Simulation summary

At the MACE-MPA-0 (machine-learned potential) level, O$_{3}$SrTi in #160 (remark: without LO-TO splitting) shows a highest phonon wavenumber at q = 0 (without LO–TO splitting) of 546 cm-1. In the lab, O3SrTi (cubic perovskite, Pm-3m) shows a highest zone-centre phonon of 546 cm⁻¹ (earlier experimental reports).
At the MACE-MPA-0+D3(BJ) (machine-learned potential) level, O$_{3}$ScY in #161 (remark: without LO-TO splitting) shows a highest phonon wavenumber at q = 0 (without LO–TO splitting) of 626 cm-1.
According to SevenNet-l3i5 (machine-learned potential), MnCoPd3Cu3 in P-4m2 (remark: without LO-TO splitting) has a highest phonon wavenumber at q = 0 (without LO–TO splitting) of 226 cm-1.
At the r²SCAN+rVV10 level, Ba$_{3}$HfO$_{9}$Ti$_{2}$ in #99 (remark: without LO-TO splitting) shows a highest phonon wavenumber at q = 0 (without LO–TO splitting) of 726 cm-1.
According to GFN1-xTB (tight binding), Al$_{2}$As$_{3}$Ga in #156 (-1.2% biaxial strain in the (0001) plane) (remark: without LO-TO splitting) has a highest phonon wavenumber at q = 0 (without LO–TO splitting) of 353 cm-1.
At the PET-OMat-S (machine-learned potential) level, zinc blende AlP (+0.8% biaxial strain in the (001) plane) (remark: without LO-TO splitting) shows a highest phonon wavenumber at q = 0 (without LO–TO splitting) of 424 cm-1. Measurements on unstrained AlP (F-43m) find a zone-centre TO phonon of 54.6 meV, or 440 cm⁻¹ (300 K).
At the PET-MAD-S 1.6 (machine-learned potential) level, LiFeP in P4/nmm (-3% uniaxial strain along [001]) (remark: without LO-TO splitting) shows a highest phonon wavenumber at q = 0 (without LO–TO splitting) of 428 cm-1.
According to DFT-LDA, BrIPb in #156 (+1.6% biaxial strain in the (0001) plane, other dimensions held) (remark: without LO-TO splitting) has a highest phonon wavenumber at q = 0 (without LO–TO splitting) of 127 cm-1.